Simulation summary

Compound & Symmetry & System & Method & Remark & Result & observed \\
\hline
PdNi3 & Fm-3m & - & DFT (PBE) & without LO-TO splitting & highest Γ-point phonon frequency 225 cm⁻¹ & - \\
rutile germanium dioxide & P42/mnm, tetragonal & - & MACE-MPA-0 (machine-learned potential) & - & arithmetic mean of the Voigt and Reuss shear moduli 129.6 GPa; Hill Young's modulus EH 320.9 GPa; elastic stiffness constant C11 275.3 GPa; elastic stiffness constant C12 139.2 GPa; elastic stiffness constant C13 146.4 GPa; elastic stiffness constant C33 474.7 GPa & shear modulus = 150 GPa (tetragonal), Young's modulus = 378 GPa (tetragonal, isotropic average), C11 = 337.2 GPa (single crystal, ultrasonics), C12 = 188.2 GPa (single crystal, ultrasonics), C13 = 187.4 GPa (rutile structure, 298 K), C33 = 599.4 GPa (single crystal, ultrasonics) \\
tetragonal Co1 Fe6 Pt1 & P4/mmm, tetragonal & - & DFT (PBEsol) & - & magnetic moment 2.30 μB/atom & - \\
monoclinic In1 Pd2 Sr2 & C2/c, monoclinic & (100) plane strained biaxially by +4.5% & SevenNet-0 (machine-learned potential) & - & total energy per atom referenced to zero strain 16.13 meV per atom; mean in-plane normal stress in the tension-positive convention 2.268 GPa & - \\
WAlN2 & P3m1 & - & PET-OMAD-S (machine-learned potential) & - & incompressibility 252 GPa & - \\
spinel Sn3N4 & Fd-3m & - & DFT (PBE) & doubtful & hole effective mass mh* harmonically averaged over directions 0.836 m₀ & - \\
monoclinic Os1 Sb1 Se1 & P21/c, monoclinic & +2.4% biaxial strain parallel to (001), zero out-of-plane strain & DFT (PBEsol) & - & average nearest-neighbor distance 2.536 angstrom; shortest center-to-vertex distance in the Se coordination polyhedron 2.473 angstrom; maximum first-shell bond length around selenium 2.805 angstrom & - \\
WC-type tantalum arsenide & - & - & DFT (PBEsol) & - & crystallographic density Dx 12.45 g/cm3; average nearest-neighbor distance 2.606 angstrom; lattice parameter along the a axis 3.374 angstrom; lattice constant c 3.460 angstrom; ⟨dNN⟩ (As site, 6-fold coordination) 2.606 angstrom & - \\
orthorhombic Co1 Fe2 Pd1 & Cmmm, orthorhombic & - & EAM (force field) & - & lowest Γ-point phonon frequency excluding acoustic modes (imaginary reported as negative) 83.01 cm⁻¹ & - \\
rhombohedral Ga1 In6 P7 & R3m, rhombohedral & (0001) plane strained biaxially by -1.6% & PET-OMat-S (machine-learned potential) & - & total energy per atom referenced to zero strain 5.384 meV per atom; mean in-plane normal stress in the tension-positive convention -2.177 GPa & - \\
WTi2VSi4 & Pmm2 & -2.25% biaxial strain in the (001) plane & DFT (PBE) & - & near-Fermi-level density of states (DOS, window half-width ≈ 0.2 eV) 0.601 states/eV per atom; total energy per atom referenced to zero strain 13.62 meV per atom; mean in-plane normal stress in the tension-positive convention -6.366 GPa & - \\
HfTi3Si4 & P21/m & -2.25% uniaxial strain along [100], other dimensions held & DFT (PBEsol) & - & near-Fermi-level density of states (DOS, window half-width ≈ 0.4 eV) 0.378 states/eV per atom & - \\